First-principles data

[PBE+D3(BJ)] CdTeMoO6 (P-42_1m), -1% (001) biaxial strain: unit-cell parameter a = 5.245 Å, unit-cell parameter c = 9.154 Å, mass density = 5.696 g/cm3, average distance from each atom to its closest neighbor = 1.874 Å, minimum first-shell coordination distance d_min of Mo = 1.725 Å, longest center-to-vertex distance in the Mo coordination polyhedron = 1.861 Å [lab value: unstrained CdTeMoO6 (tetragonal, P-421m): a = 5.286 Å, density = 5.682 g/cm³ (calculated from X-ray cell)]
[PBE] Ni3Zn2Al (P4/mmm), [110] axis strained uniaxially by +2.4%: unit-cell parameter a = 2.844 Å, unit-cell parameter c = 8.990 Å, mass density = 7.622 g/cm3, average distance from each atom to its closest neighbor = 2.492 Å, minimum first-shell coordination distance d_min of Al = 2.473 Å, longest center-to-vertex distance in the Al coordination polyhedron = 2.844 Å
[PBE+D3(BJ)] MgSnO2 (Imma): unit-cell parameter a = 5.531 Å, cell parameter along the b axis = 5.578 Å, unit-cell parameter c = 8.482 Å, mass density = 4.442 g/cm3, average distance from each atom to its closest neighbor = 2.057 Å
[PBE] BaPt2S3 (P4_12_12): unit-cell parameter a = 6.867 Å, unit-cell parameter c = 12.40 Å, mass density = 7.085 g/cm3, average distance from each atom to its closest neighbor = 2.472 Å, minimum first-shell coordination distance d_min of Pt = 2.312 Å, longest center-to-vertex distance in the Pt coordination polyhedron = 2.354 Å [lab value: a = 6.765, c = 12.349 Å (diffraction)]
[PBE] AgBiSe2 (P4/mmm): unit-cell parameter a = 4.202 Å, unit-cell parameter c = 5.761 Å, mass density = 7.751 g/cm3, average distance from each atom to its closest neighbor = 2.880 Å [lab value: AgBiSe2 (P-3m1): density = 7.95 g/cm³ (300 K, X-ray density)]
[PBE] InBi (F-43m): unit-cell parameter a = 6.855 Å, mass density = 6.677 g/cm3, average distance from each atom to its closest neighbor = 2.968 Å, minimum first-shell coordination distance d_min of In = 2.968 Å, longest center-to-vertex distance in the In coordination polyhedron = 2.968 Å
[PBEsol] PtNiSi2 (Pmn2_1): unit-cell parameter a = 3.475 Å, cell parameter along the b axis = 5.359 Å, unit-cell parameter c = 5.776 Å, mass density = 9.569 g/cm3, average distance from each atom to its closest neighbor = 2.345 Å, minimum first-shell coordination distance d_min of Pt = 2.343 Å
[PBEsol] MgCdNF (P3m1), at 6 GPa: unit-cell parameter a = 3.438 Å, unit-cell parameter c = 5.595 Å, mass density = 4.921 g/cm3, average distance from each atom to its closest neighbor = 2.007 Å, minimum first-shell coordination distance d_min of N = 2.020 Å, longest center-to-vertex distance in the N coordination polyhedron = 2.044 Å
[PBE] Cr3Au3C (Fd-3m): unit-cell parameter a = 11.77 Å
[PBEsol] FeCoPtNi (Pmmm), +2.4% (010) biaxial strain: unit-cell parameter a = 3.670 Å, cell parameter along the b axis = 3.503 Å, unit-cell parameter c = 3.773 Å, mass density = 12.62 g/cm3, average distance from each atom to its closest neighbor = 2.537 Å, minimum first-shell coordination distance d_min of Co = 2.537 Å
[PBE] Dy2O2Te (I4/mmm): unit-cell parameter a = 3.951 Å, unit-cell parameter c = 12.69 Å, mass density = 8.122 g/cm3, average distance from each atom to its closest neighbor = 2.502 Å, minimum first-shell coordination distance d_min of O = 2.256 Å, longest center-to-vertex distance in the O coordination polyhedron = 2.256 Å [lab value: a = 3.921, c = 12.39 Å (powder X-ray diffraction)]
[r2SCAN] GaAl2Sb2As (Imm2), +1% (001) biaxial strain: unit-cell parameter a = 4.297 Å, cell parameter along the b axis = 12.87 Å, unit-cell parameter c = 5.940 Å, mass density = 4.470 g/cm3, average distance from each atom to its closest neighbor = 2.545 Å, minimum first-shell coordination distance d_min of Ga = 2.539 Å
[PBE] ScGaO3 (R3c): unit-cell parameter a = 5.229 Å, unit-cell parameter c = 13.96 Å, mass density = 4.902 g/cm3, average distance from each atom to its closest neighbor = 1.980 Å, minimum first-shell coordination distance d_min of Sc = 2.081 Å, longest center-to-vertex distance in the Sc coordination polyhedron = 2.186 Å
[r2SCAN] CrVO4-III (remark: not the ground state): unit-cell parameter a = 5.560 Å, cell parameter along the b axis = 8.245 Å, unit-cell parameter c = 6.038 Å, mass density = 4.006 g/cm3, average distance from each atom to its closest neighbor = 1.754 Å [lab value: a = 5.589, b = 8.252, c = 5.993 Å (on the paper's own axes)]
[r²SCAN+D3(BJ)] Zr2TiSSe5 (Cm), [010] axis strained uniaxially by +1%: unit-cell parameter a = 13.75 Å, cell parameter along the b axis = 3.728 Å, unit-cell parameter c = 8.759 Å, mass density = 5.050 g/cm3, average distance from each atom to its closest neighbor = 2.578 Å, minimum first-shell coordination distance d_min of S = 2.429 Å
[r2SCAN] Al4ZrC4 (P-3m1), at 12 GPa: unit-cell parameter a = 3.278 Å, unit-cell parameter c = 21.55 Å, mass density = 4.095 g/cm3, average distance from each atom to its closest neighbor = 2.002 Å, minimum first-shell coordination distance d_min of Al = 1.879 Å, longest center-to-vertex distance in the Al coordination polyhedron = 2.134 Å [lab value: Al4ZrC4 (P-3m1) at ambient pressure: a = 3.325, c = 21.972 Å (X-ray powder diffraction)]